Compound, Symmetry, System, measured, Theory, Remark, Result
SiSSe, -, two-dimensional (2D) nanosheet, -, HSE06@PBE, doubtful, electron affinity χ 5.0 eV
trigonal HfZrS2Se2, P3m1, 2 + 2 superlattice, -, PET-MAD-S 1.6+D3(BJ) (machine-learned potential), -, bulk modulus B0 35 GPa
tetragonal ordered PbS0.5Se0.5, P4/nmm, -, -, SevenNet-l3i5 (machine-learned potential), -, E_f -0.6 eV per atom
ZrWC, P3m1, -, -, PET-MAD-S 1.6 (machine-learned potential), -, Hill shear modulus 61.49 GPa; VRH Young's modulus 168.1 GPa; stiffness matrix element C11 383.0 GPa; stiffness matrix element C12 110.3 GPa; stiffness matrix element C13 132.4 GPa; stiffness matrix element C33 378.9 GPa
trigonal ordered Hf1.5Zr1.5O, P321, 1 + 1 superlattice, -, SevenNet-l3i5 (machine-learned potential), -, θD^el 279.8 K
Na2SiO3, Cmc21, -, formation enthalpy -372.2 kcal/mol (298 K), PBE, doubtful: it includes the strain energy of another functional's geometry, E_f -2.3 eV per atom
trigonal LiScSeS, P3m1, 2 + 2 superlattice, -, PET-MAD-S 1.6 (machine-learned potential), -, Hill shear modulus 15.92 GPa; VRH Young's modulus 43.58 GPa; polycrystalline Poisson's ratio ν (Hill average) 0.368
A15 Nb3Sb, -, -, -, PET-OMat-S (machine-learned potential), -, E_f -0.3 eV per atom
monoclinic ZrCl4, P2/c, -, -, r2SCAN+D3(BJ), doubtful, direction-averaged hole mass mh (harmonic mean) 1.812 mₑ
BiRuO3, R3c, -, -, r2SCAN, doubtful, "near-Fermi-level density of states (DOS, window half-width ≈ 0.4 eV) 0.586 states/eV per atom"
trigonal PbHgSe2, P3m1, -, -, SevenNet-l3i5 (machine-learned potential), -, stiffness matrix element C11 41.92 GPa; stiffness matrix element C12 24.34 GPa; stiffness matrix element C13 27.57 GPa; stiffness matrix element C33 50.13 GPa; stiffness matrix element C44 -0.01 GPa; largest normal-mode wavenumber at the simulation cell's Brillouin-zone center 146.2 cm⁻¹
TaNbAsP, Pmn21, 2 + 2 superlattice, -, PBE, -, average volume per atom 17 A^3/atom
GaSe, -, "two-dimensional (2D) nanosheet, two layers, turned 180°, Se over a hollow", -, LDA, -, IP 5.6 eV
cubic perovskite BaZrO3, -, -, volume 14.73 Å³/atom (diffraction), PBE, -, average volume per atom 15 A^3/atom
orthorhombic HfGeSi2O8, Imm2, 1 + 1 superlattice, -, PBE, doubtful: it includes the strain energy of another functional's geometry, E_f -2.5 eV per atom
trigonal MnCdSn2N2P2, P3m1, 1 + 1 superlattice, -, PBEsol, -, "near-Fermi-level density of states (DOS, window half-width ≈ 0.4 eV) 0.445 states/eV per atom; spin polarization near the Fermi level -0.38 %; maximum site-projected spin moment 1.929 Bohr magnetons"
monoclinic MgCdHg2Te4, Pm, 1 + 1 superlattice, -, PBE, -, me* 0.03 mₑ
orthorhombic Hf2Zr2H7O, Cmm2, 1 + 1 superlattice, -, PBEsol, doubtful: it includes the strain energy of another functional's geometry, E_f -0.9 eV per atom
anatase-type SnO2, -, -, SnO2 (P42/mnm): static permittivity 9 (ceramic), PBEsol, -, ε(0) 10
ZrSeTe, -, "two-dimensional (2D) nanosheet, two layers, parallel, Te over a hollow", -, HSEsol, doubtful, IP 5.7 eV
tetragonal Hf2Zn, I4/mmm, -, -, PET-OMat-S (machine-learned potential), -, E_f -0.2 eV per atom
monoclinic Ga2AlInO6, Pm, 2 + 2 superlattice, -, SevenNet-l3i5 (machine-learned potential), -, E_f -2.0 eV per atom
trigonal Fe2Co2NiPd, P3m1, 2 + 2 superlattice, -, PBEsol, -, average volume per atom 12 A^3/atom
hexagonal Cu3Sn, P63/mmc, -, "Cu3Sn (Cmcm): volume 14.28 Å³/atom (293 K, diffraction)", MACE-MPA-0 (machine-learned potential), -, average volume per atom 15 A^3/atom